Task: estimate the PBEsol+SOC result for Cu<sub>2</sub>Ni<sub>2</sub>IrCo (C2/m).
Answer: calculated energy band gap 0.00 eV

Task: estimate the PET-OMat-S (machine-learned potential) result for Ni<sub>3</sub>CuCa<sub>8</sub> (Pm).
Answer: formation energy -0.13 eV/atom

Q: What does PET-OMat-S (machine-learned potential) give for Al<sub>3</sub>NiCu<sub>2</sub> (P4/mmm)?
A: The incompressibility is 132 GPa.

Q: What does DFT-HSE06 give for VSrAsO<sub>6</sub> (P312) (constrained to the BaVAsO<sub>6</sub> lattice)?
A: The calculated energy band gap is 3.15 eV.

Task: estimate the DFT-HSE06 result for Pb<sub>6</sub>SiO<sub>8</sub> (F-43m).
Answer: mean atomic volume 20.3 Å^3/atom

Task: estimate the PET-MAD-S 1.6 (machine-learned potential) result for W<sub>2</sub>Nb<sub>4</sub>Si<sub>3</sub>Ge (Immm).
Answer: incompressibility 195 GPa

Task: estimate the PET-OMat-S (machine-learned potential) result for PbGe<sub>2</sub>Se<sub>3</sub> (P2<sub>1</sub>/m).
Answer: VRH shear modulus G 9.19 GPa, polycrystalline Young's modulus (Hill) 23.49 GPa, polycrystalline Poisson's ratio ν (Hill average) 0.278, polycrystalline longitudinal sound velocity 2.229 km s⁻¹, polycrystalline shear wave velocity 1.236 km s⁻¹ and Θ<sub>D</sub> (elastic) 136.5 K

Q: What does DFT-HSE06 give for MoW<sub>5</sub>N<sub>6</sub> (P3m1) (+2% biaxial (0001) strain at constant perpendicular cell length)?
A: The calculated energy band gap is 0.00 eV.

In experiments on Ba3GeO (Pnma), the optical gap is 0.58 eV (at an unstated temperature, by diffuse reflectance, on a polycrystal).
Task: estimate the SCAN+rVV10 result for Ba3GeO (Pnma).
Answer: calculated E<sub>g</sub> (direct) 0.484 eV

Q: What does SCAN0 give for CrO (P4<sub>2</sub>/mmc) (-0.8% equibiaxial strain in (001))?
A: The calculated energy band gap is 4.41 eV.

Task: estimate the PBEsol+DMFT result for Mo<sub>3</sub>S<sub>3</sub>Se<sub>2</sub>Te (P3m1).
Answer: calculated energy band gap 0.00 eV

Q: What does DFT-HSE06 give for NaAg2AlBr6 (Fm-3m)?
A: The mean atomic volume is 29.0 Å^3/atom.

Task: estimate the HSE06+D3(BJ) result for H<sub>4</sub>Hg<sub>2</sub>N<sub>2</sub>BrCl (Pmm2).
Answer: calculated E<sub>g</sub> (direct) 3.685 eV

Q: What does DFT-PBEsol give for a nanosheet of BiTeCl (remark: doubtful)?
A: The ionization energy is 5.91 eV.

Q: What does rev-vdW-DF2 give for TiRe2S4Se2 (P3m1) (at 4 GPa)?
A: The average DOS within approximately ±0.2 eV of the Fermi level is 0.745 states/eV per atom.

Q: What does DFT-PBEsol give for AlGa<sub>6</sub>Mg (P4/mmm) (at 10 GPa)?
A: The mean atomic volume is 15.4 Å^3/atom.

Q: What does DFT-HSE06 give for Hg<sub>2</sub>Cd<sub>2</sub>MgSe<sub>5</sub> (I-4m2) (-0.8% equibiaxial strain in (001))?
A: The calculated energy band gap is 0.96 eV.

Q: What does DFT-r2SCAN give for SnCu<sub>2</sub>Zr (P6<sub>3</sub>/mmc) (-3.6% equibiaxial strain in (0001))?
A: The average DOS within approximately ±0.2 eV of the Fermi level is 0.138 states/eV per atom, the strain energy is 40.28 meV per atom and the average in-plane normal stress (+ tensile, − compressive) is -10.86 GPa.

Q: What does rMS-RPBEl give for antiperovskite Sr<sub>3</sub>GeO (Pnma)?
A: The calculated E<sub>g</sub> (direct) is 0.559 eV.

Task: estimate the r2SCAN+rVV10 result for Ga<sub>4</sub>Al<sub>3</sub>N<sub>4</sub>P<sub>3</sub> (Imm2) (uniaxial [010] strain of +4.5%).
Answer: mean atomic volume 14.8 Å^3/atom

Task: estimate the MACE-MPA-0 (machine-learned potential) result for AgTbLa<sub>2</sub> (P4/mmm).
Answer: incompressibility 36 GPa

Q: What does PBEsol+D3(BJ) give for BiInHg<sub>2</sub>Sr (C2/m) (remark: doubtful: it includes the strain energy of another functional's geometry)?
A: The formation energy is -0.37 eV/atom.

Task: estimate the DFT-PBEsol result for CoPd<sub>2</sub>Ti (P4/mmm).
Answer: formation energy -0.48 eV/atom

Task: estimate the SevenNet-0 (machine-learned potential) result for Bi<sub>2</sub>TaYO<sub>8</sub> (Immm).
Answer: mean atomic volume 14.8 Å^3/atom